Calculated properties

Compound  Space group  System  Method  Result  observed
γ-CuBr  -  (001) plane strained biaxially by +1%  rev-vdW-DF2  mean atomic volume 23.1 Å³/atom  unstrained CuBr (F-43m): volume 23.09 Å³/atom (diffraction)
ordered Sc0.5Ga0.5N  P-4m2, no. 115  +4.5% axial strain along [100] at fixed cross-section  PET-OMat-S (machine-learned potential)  strain energy 19.30 meV/atom; axial stress under uniaxial loading (tensile positive) 9.981 GPa  -
ordered W0.5Mo0.5N  Cc, no. 9  -  r2SCAN  lattice parameter along the a axis 5.739 Å; cell length b 10.04 Å; cell parameter along the c axis 5.659 Å; density 12.54 g cm⁻³; mean NN distance 2.156 Å; angle between the a and c axes of the conventional cell 90.00 °  -
alpha-cristobalite SiO2  P4_12_12, no. 92  -  non-SCC DFTB (tight binding)  mean atomic volume 13.5 Å³/atom  volume 14.40 Å³/atom (338 K, diffraction)
GaAlO3  Cm, no. 8  [001] axis strained uniaxially by +0.8%  PBEsol  mean atomic volume 10.0 Å³/atom  -
La3Ir8Ag  R3m, no. 160  (0001) plane strained biaxially by -0.75%  PBEsol  electronic density of states near the Fermi level (within about 0.4 eV) 0.750 states/eV per atom; strain energy 2.479 meV/atom; mean biaxial stress (tension positive) -2.828 GPa  -
In5AlP6  P-4m2, no. 115  under 6 GPa  SCAN  mean atomic volume 22.9 Å³/atom  -
ordered Sn0.25Si0.75O2  C2, no. 5  -  rigid-ion Morse (force field)  lowest Γ-point phonon frequency excluding acoustic modes (imaginary reported as negative) 87.43 cm^-1  -
TiCoAl2  R-3m, no. 166  -  PET-OMat-S (machine-learned potential)  B_0 114 GPa  -
YSc2N3  P-3m1  -  r2SCAN  directionally averaged hole effective mass (harmonic mean) 0.361 m_e; arithmetic mean of the Voigt and Reuss shear moduli 147.4 GPa; Young's modulus (Voigt–Reuss–Hill average) 353.1 GPa; C11 390.3 GPa; C12 100.3 GPa  -
hcp Li  P6_3/mmc, no. 194  -  rSCAN  calculated bandgap 0.00 eV  Li (bcc, Im-3m): band gap 0 eV (a metal, no gap)
HfWO5  Pmn2_1, no. 31  under 5 GPa  PBE0@PBE  calculated bandgap 3.12 eV  -
SnSSe  -  two-dimensional (2D) nanosheet  LDA  lowest Γ-point phonon frequency excluding acoustic modes (imaginary reported as negative) -90.05 cm^-1  -
ZnPtO3  Cmcm, no. 63  under 2 GPa  r2SCAN  longest Zn–neighbour distance in the first coordination sphere 2.031 Å; relative volume variation -1.188 %  -
zincblende Si0.5Ge0.5  F-43m, no. 216  +1.5% equibiaxial strain in (001), other strain components zero  PBE  strain energy 5.259 meV/atom; mean biaxial stress (tension positive) 2.462 GPa  -
PtPdTe2Se2  Pm, no. 6  -  MACE-MPA-0 (machine-learned potential)  lowest Γ-point phonon frequency excluding acoustic modes (imaginary reported as negative) 70.62 cm^-1  -